Calculated properties

At the r²SCAN level, Zn3InPAs2 [P-6m2] shows a lattice constant a of 3.959 Å, a lattice constant c of 10.71 Å, a density of 5.617 g/cm³ and a mean distance to the nearest neighbour of 2.483 Å.
According to PBE+D3(BJ), ordered NiS0.5Te0.5 [R3m] has a lattice constant a of 3.576 Å, a lattice constant c of 17.96 Å, a density of 6.939 g/cm³, a mean distance to the nearest neighbour of 2.319 Å, a shortest distance from Ni to its first shell of neighbours of 2.171 Å and a longest distance from Ni to its first shell of neighbours of 2.470 Å.
According to r²SCAN, Nb3MoN4 [Pmm2] (+4.5% uniaxial strain along [010]) has a lattice constant a of 2.916 Å, a lattice constant b of 5.974 Å, a lattice constant c of 5.030 Å, a density of 8.162 g/cm³, a mean distance to the nearest neighbour of 2.237 Å and a shortest distance from N to its first shell of neighbours of 2.228 Å.
When unstrained SrMgF4 (Cmcm) is measured, the density is 3.9 g/cm³ (X-ray density, X-ray powder diffraction). At the PBE level, SrMgF4 [Cmc21] (-1% biaxial strain in the (001) plane) shows a lattice constant a of 3.934 Å, a lattice constant b of 14.59 Å, a lattice constant c of 5.754 Å, a density of 3.780 g/cm³, a mean distance to the nearest neighbour of 2.066 Å and a shortest distance from Sr to its first shell of neighbours of 2.477 Å.
According to PBE, Cu5NiSn2 [Pmm2] (+1.6% uniaxial strain along [010]) has a lattice constant a of 4.331 Å, a lattice constant b of 5.498 Å, a lattice constant c of 4.818 Å, a density of 8.883 g/cm³, a mean distance to the nearest neighbour of 2.634 Å and a shortest distance from Sn to its first shell of neighbours of 2.667 Å.
According to PBE, TaMoN2 [C2/m] (-0.8% uniaxial strain along [010]) has a lattice constant a of 12.61 Å, a lattice constant b of 2.886 Å, a lattice constant c of 7.672 Å, a density of 12.08 g/cm³, a mean distance to the nearest neighbour of 2.192 Å and a shortest distance from Ta to its first shell of neighbours of 2.180 Å.
At the PBEsol level, Cr2MnSb3 [P-3m1] (+0.5% biaxial strain in the (0001) plane) shows a lattice constant a of 3.984 Å, a lattice constant c of 16.77 Å, a density of 7.552 g/cm³, a mean distance to the nearest neighbour of 2.687 Å, a shortest distance from Sb to its first shell of neighbours of 2.676 Å and a longest distance from Sb to its first shell of neighbours of 2.707 Å.
At the PBEsol level, Na6SiWO8 [P2] (+0.5% biaxial strain in the (100) plane) shows a lattice constant a of 5.264 Å, a lattice constant b of 6.660 Å, a lattice constant c of 5.647 Å, a density of 4.201 g/cm³, a mean distance to the nearest neighbour of 1.955 Å and a shortest distance from W to its first shell of neighbours of 1.853 Å.
As measured, BrF3 (Cmc21) has a = 5.315, b = 7.305, c = 6.624 Å (diffraction, on the paper's own axes). According to PBE+D3(BJ), BrF3 [Cmc21] (remark: doubtful) has a lattice constant a of 5.675 Å and a lattice constant b of 7.941 Å.
According to rVV10, ordered Sn0.6Ge0.4 [R-3m] has a lattice constant a of 3.374 Å, a lattice constant c of 39.40 Å, a density of 6.429 g/cm³ and a mean distance to the nearest neighbour of 3.170 Å.
As measured, TiCo (Pm-3m) has a = 2.991 Å (bcc, X-ray diffraction). According to PBE, B2 TiCo (remark: doubtful) has a lattice constant a of 2.971 Å, a density of 6.765 g/cm³, a mean distance to the nearest neighbour of 2.573 Å, a shortest distance from Ti to its first shell of neighbours of 2.573 Å and a longest distance from Ti to its first shell of neighbours of 2.573 Å.
When unstrained AlAsO4 (alarsite, P3121) is measured, the density is 3.32 g/cm³. According to PBEsol, AlAsO4 [I-4] (+0.8% biaxial strain in the (001) plane) has a lattice constant a of 5.163 Å, a lattice constant c of 7.522 Å, a density of 2.748 g/cm³, a mean distance to the nearest neighbour of 1.706 Å, a shortest distance from O to its first shell of neighbours of 1.696 Å and a longest distance from O to its first shell of neighbours of 1.757 Å.
According to PBE, Ba2ZrFeO6 [Fm-3m] (remark: doubtful) has a lattice constant a of 8.194 Å and a mean distance to the nearest neighbour of 2.182 Å.
At the PBEsol level, ordered W0.5Mo0.5Ru3 [P-6m2] (+1% biaxial strain in the (0001) plane) shows a lattice constant a of 5.495 Å, a lattice constant c of 4.290 Å, a density of 13.12 g/cm³, a mean distance to the nearest neighbour of 2.667 Å, a shortest distance from Ru to its first shell of neighbours of 2.666 Å and a longest distance from Ru to its first shell of neighbours of 2.755 Å.
Experimentally, unstrained VSi2 (C40, P6422) has a = 4.573, c = 6.374 Å (single crystal, single-crystal X-ray diffraction). Experimentally, unstrained VSi2 (CrSi2 type, P6222) has a density of 4.71 g/cm³ (X-ray density). At the PBEsol level, hexagonal VSi2 (+2% biaxial strain in the (0001) plane) shows a lattice constant a of 4.616 Å, a lattice constant c of 6.280 Å, a density of 4.604 g/cm³, a mean distance to the nearest neighbour of 2.474 Å, a shortest distance from V to its first shell of neighbours of 2.490 Å and a longest distance from V to its first shell of neighbours of 2.696 Å.
According to PBE, Ag7MnAs4 [P-42m] (at 1 GPa) has a lattice constant a of 6.337 Å, a lattice constant c of 6.196 Å, a density of 7.406 g/cm³, a mean distance to the nearest neighbour of 2.561 Å and a mean distance from the Ag site to its first shell of neighbours of 2.938 Å.
According to PBE, ordered Sn0.25Si0.25Ge0.5 [P3m1] has a lattice constant a of 4.177 Å, a lattice constant c of 20.52 Å, a density of 4.693 g/cm³, a mean distance to the nearest neighbour of 2.505 Å, a shortest distance from Si to its first shell of neighbours of 2.421 Å and a longest distance from Si to its first shell of neighbours of 2.522 Å.
At the PBE level, Li2FeCo3O8 [R3m] shows a lattice constant a of 5.695 Å, a lattice constant c of 14.12 Å, a density of 4.704 g/cm³ and a mean distance to the nearest neighbour of 1.874 Å.
Measurements on CeSi (Pnma) find a = 8.301, b = 3.966, c = 5.965 Å (295 K, neutron powder diffraction, on the paper's own axes) and a density of 5.67 g/cm³ (X-ray density). At the PBE level, CeSi [Pnma] shows a lattice constant a of 8.180 Å, a lattice constant b of 3.889 Å, a lattice constant c of 5.852 Å, a density of 6.002 g/cm³, a mean distance to the nearest neighbour of 2.755 Å and a shortest distance from Ce to its first shell of neighbours of 3.035 Å.
Experiment gives unstrained AlCu (body-centered orthorhombic) a density of 5.13 g/cm³. At the PBEsol level, AlCu [P-6m2] (-1% uniaxial strain along [1-100]) shows a lattice constant a of 2.743 Å, a lattice constant c of 4.049 Å, a density of 5.650 g/cm³, a mean distance to the nearest neighbour of 2.570 Å, a shortest distance from Al to its first shell of neighbours of 2.570 Å and a longest distance from Al to its first shell of neighbours of 2.778 Å.
According to PBEsol, Cd3SeTe2 [Imm2] (+0.75% biaxial strain in the (001) plane) has a lattice constant a of 4.536 Å, a lattice constant b of 13.60 Å, a lattice constant c of 6.274 Å, a density of 5.762 g/cm³, a mean distance to the nearest neighbour of 2.702 Å and a shortest distance from Se to its first shell of neighbours of 2.644 Å.
According to PBE, In2GaAlO6 [R3] has a lattice constant a of 5.260 Å, a lattice constant c of 13.79 Å, a density of 6.367 g/cm³, a mean distance to the nearest neighbour of 1.974 Å, a shortest distance from Ga to its first shell of neighbours of 1.964 Å and a longest distance from Ga to its first shell of neighbours of 2.135 Å.
According to PBE, Ba2LaNbS6 [C2/m] has a lattice constant a of 12.43 Å, a lattice constant b of 7.223 Å, a lattice constant c of 7.418 Å, a density of 4.229 g/cm³, a mean distance to the nearest neighbour of 2.644 Å and a β of the conventional cell of 124.5 °.
According to PBEsol, MgCdZnO3 [Cm] (at 8 GPa) has a lattice constant a of 10.91 Å, a lattice constant b of 3.258 Å, a lattice constant c of 4.618 Å, a density of 5.577 g/cm³, a mean distance to the nearest neighbour of 1.967 Å and a shortest distance from Mg to its first shell of neighbours of 1.924 Å.